Formula & Space group & System & Method & Remark & Result & observed \\
\hline
BaLaS2Cl & Pnma, orthorhombic & - & hybrid DFT (HSE06) & - & calculated lowest direct bandgap 2.91 eV & - \\
CsCrS2 & R-3m & - & DFT (r2SCAN) & the magnetic order is undecided & magnetization M 0.8 μB/atom & - \\
Ca2As & I4/mmm, tetragonal & - & DFT (PBE) & - & mass density 3.11 g/cm3; cohesion energy 3.21 eV atom⁻¹; DOS at the Fermi level 0.29 per eV per atom & - \\
BaCaAlF7 & C2/m, monoclinic & - & DFT (r2SCAN) & - & calculated bandgap energy 8.3 eV & - \\
Ti6CuAl & P-6m2, hexagonal & - & DFT (PBE) & - & mass density 4.82 g/cm3; formation energy ΔE_cp relative to the most competing phases 68 meV per atom; cohesion energy 4.95 eV atom⁻¹; DOS at the Fermi level 1.42 per eV per atom & - \\
CsGeF5 & C2221 & - & DFT (PBE) & - & average volume per atom 19 Å3/atom & - \\
Sr2CoO2Br2 & I4/mmm & - & r2SCAN+rVV10 & - & modulus of rigidity (G) 34 GPa; E 83 GPa & - \\
Fe4RuRh3 & P4/mmm, tetragonal & - & DFT (r2SCAN) & - & formation energy ΔE_cp relative to the most competing phases 24 meV per atom; cohesion energy 5.33 eV atom⁻¹; DOS at the Fermi level 0.49 per eV per atom & - \\
K2MoO4 & P-3m1, trigonal & - & hybrid DFT (HSE06) & - & calculated bandgap energy 6.1 eV & - \\
alpha-MoCl3 & - & - & r2SCAN+rVV10 & - & largest atomic magnetic moment 1.94 μB; net magnetization 0.00 T & - \\
Li2Ni3F12 & P312, trigonal & - & DFT (r2SCAN) & - & heat of formation -2.2 eV atom⁻¹ & - \\
Cu2Ni2MnF10 & P4_2/mnm, tetragonal & - & hybrid DFT (HSE06) & - & calculated bandgap energy 2.6 eV & - \\
RbPaS3 & I4/mcm, tetragonal & - & DFT (r2SCAN) & - & average volume per atom 29 Å3/atom & - \\
LaCu4Si4 & Cmcm, orthorhombic & no spin & DFT (r2SCAN) & - & heat of formation -0.2 eV atom⁻¹ & - \\
LiTaF6 & R-3, rhombohedral & - & DFT (r2SCAN) & - & heat of formation -3.5 eV atom⁻¹ & - \\
CsCdBr3 & I4/mcm & - & DFT (r2SCAN) & - & mass density 4.73 g/cm3; formation energy ΔE_cp relative to the most competing phases 21 meV per atom; cohesion energy 2.63 eV atom⁻¹ & CsCdBr3 (hexagonal, P63/mmc): density 4.77 g/cm³ \\
EuZnIO6 & P312 & - & DFT (r2SCAN) & - & average volume per atom 13 Å3/atom & - \\
PbMn19O20 & I-4, tetragonal & transition: Curie & r2SCAN+U fit to orders, Monte Carlo & - & T_C from J_ij fitted to energies of spin configurations 189 K & - \\
Li2Ag2In & P4_12_12, tetragonal & - & DFT (r2SCAN) & - & heat of formation -0.2 eV atom⁻¹ & - \\
GdNi4P2 & P4_2/mnm, tetragonal & - & DFT (r2SCAN) & - & magnetization M 0.0 μB/atom & - \\
Cs3VO4 & Pmmn, orthorhombic & - & DFT (PBE) & - & mass density 4.37 g/cm3; formation energy ΔE_cp relative to the most competing phases -114 meV per atom; cohesion energy 4.65 eV atom⁻¹ & - \\
Ba2TeCl3 & I4/mmm & - & r2SCAN with spin-orbit coupling & - & VBM spin splitting (r2SCAN) 0.000 meV; Rashba parameter at the VBM (r2SCAN) 0.00 eV Å; r2SCAN spin splitting at the conduction band minimum 0.000 meV; r²SCAN conduction-band-edge Rashba constant 0.00 eV Å; ΔE_valley (VBM, r2SCAN) 0.000 meV & - \\
LiEuAs & P-62m, hexagonal & - & DFT (r2SCAN) & - & mass density 5.75 g/cm3; formation energy ΔE_cp relative to the most competing phases 11 meV per atom; cohesion energy 3.41 eV atom⁻¹; DOS at the Fermi level 0.07 per eV per atom & - \\
KPt2Cd4 & P4/mmm, tetragonal & - & DFT (r2SCAN) & - & modulus of rigidity (G) 14 GPa; E 38 GPa & - \\
YMoIBr5 & F222, orthorhombic & - & DFT (r2SCAN) & - & heat of formation -1.4 eV atom⁻¹ & - \\
YRhSi3 & I4mm & - & DFT (r2SCAN) & - & magnetization M 0.0 μB/atom & - \\
CsCdAuTe2 & Cmme, orthorhombic & - & r2SCAN+rVV10 & - & magnetization M 0.0 μB/atom & - \\
BaAl2 & P6/mmm, hexagonal & - & DFT (r2SCAN) & - & mass density 3.34 g/cm3; formation energy ΔE_cp relative to the most competing phases 33 meV per atom; cohesion energy 3.34 eV atom⁻¹; DOS at the Fermi level 0.60 per eV per atom & - \\
defect chalcopyrite ZnAl2Se4 & - & - & r2SCANh & - & heat of formation -1.0 eV atom⁻¹ & - \\
monoclinic SrBiO3 & - & - & hybrid DFT (HSE06) & - & average volume per atom 15 Å3/atom & volume 15.38 Å³/atom (diffraction) \\
Hf(SeO3)2 & C2/m, monoclinic & orbitals: Hf O Se & r2SCAN+rVV10 & - & E_exfol 16.4 meV Å⁻²; Hf s contribution to the monolayer valence band maximum 0.0 %; Hf d-orbital contribution to the VBM of an isolated layer 0.0 %; O s contribution to the monolayer valence band maximum 0.0 %; proportion of oxygen p states at the top of the valence band of a free-standing single layer 75 %; Se s contribution to the monolayer valence band maximum 10 % & - \\
AcBiFe2O6 & Cm & - & r2SCAN+rVV10 & - & magnetization M 0.0 μB/atom & - \\